Q: What does PBEsol give for MgAgRbCl4 in I4mm, tetragonal (at the lattice parameters of RbKMgCl4)?
A: The lowest optical phonon frequency at Γ (imaginary shown as negative) is -76.30 cm^-1, the direction-averaged optical dielectric constant is 3.103, the static refractive index n(0) averaged over directions is 1.762 and the signed birefringence (nε − nω) is 0.048.

Task: estimate the MN15-L result for NaPbIrH6 in P3m1.
Answer: conduction-band effective mass 0.72 m_e

Q: What does r²SCAN give for CuInAl3GaO8 in R3m?
A: The V/N is 10 Å³ per atom.

Q: What does HSE06 give for BeCuF4 in P21/c?
A: The V/N is 10 Å³ per atom.

Measurements on unstrained GeO2 (P42/mnm) find an electronic permittivity of 4.4 (along c). Measurements on unstrained GeO2 (quartz, P3121) find a refractive index of 1.735.
Task: estimate the r²SCAN result for GeO2 in Ima2, orthorhombic (ε = +2% along [100], all other strain components zero).
Answer: lowest optical phonon frequency at Γ (imaginary shown as negative) 83.23 cm^-1, direction-averaged optical dielectric constant 2.296 and static refractive index n(0) averaged over directions 1.515

Q: What does PBEsol give for CuTa2Zr2 in I4/mmm, tetragonal?
A: The lowest optical phonon frequency at Γ (imaginary shown as negative) is 91.04 cm^-1, the phonon-limited in-plane resistivity ρab at 300 K is 32.09 uOhm cm, the ρph(300 K) along c is 62.80 uOhm cm, the total EPC strength λ is 0.768 and the mean free path of electrons at 300 K is 2.688 nm.

Q: What does HSE06 give for GaSc3N4 in C2/m, monoclinic?
A: The calculated bandgap energy is 1.6 eV.

Q: What does PET-OMat-S (machine-learned potential) give for InAuPt in Imma, orthorhombic?
A: The bulk modulus B is 111 GPa.

Q: What does r²SCAN-L give for Nb3Ta4 in P6/mmm, hexagonal?
A: The V/N is 19 Å³ per atom.

Task: estimate the r²SCAN result for chalcopyrite CuBSe2 in I-42d (-4.5% biaxial strain in the (100) plane).
Answer: lowest optical phonon frequency at Γ (imaginary shown as negative) 61.06 cm^-1

Q: What does HSE06 give for Cr3VB2 in Fmm2, orthorhombic (ε_[001] = +0.8%, uniaxial)?
A: The calculated bandgap energy is 0.0 eV.

Task: estimate the MACE-MPA-0 (machine-learned potential) result for YAgSSe in R3m, rhombohedral.
Answer: V/N 23 Å³ per atom

Q: What does PET-OMAD-S (machine-learned potential) give for Mo2NbTa3C6 in P3m1, trigonal (remark: without LO-TO splitting)?
A: The top zone-centre optical mode is 698 cm^-1.

Task: estimate the HSE06 result for Hg2Mn2MgTe5 in Imm2, orthorhombic (at the lattice parameters of MgCd2Hg2Te5).
Answer: calculated bandgap energy 1.1 eV

Q: What does SCAN give for ZnRu3 in P4/mmm, tetragonal?
A: The average DOS within approximately ±0.2 eV of the Fermi level is 1.097 states/eV per atom and the avg. Fermi velocity vF is 3.910 10⁵ m/s.

Q: What does r²SCAN give for TiNi5 in Cmmm?
A: The D_calc is 8.534 g cm⁻³, the mean nearest-neighbour (NN) spacing is 2.472 Å, the unit-cell edge length a is 3.530 Å, the unit-cell edge length b is 10.56 Å, the lattice constant c is 3.562 Å and the average Ni-site bond length (12 nearest neighbors) is 2.500 Å.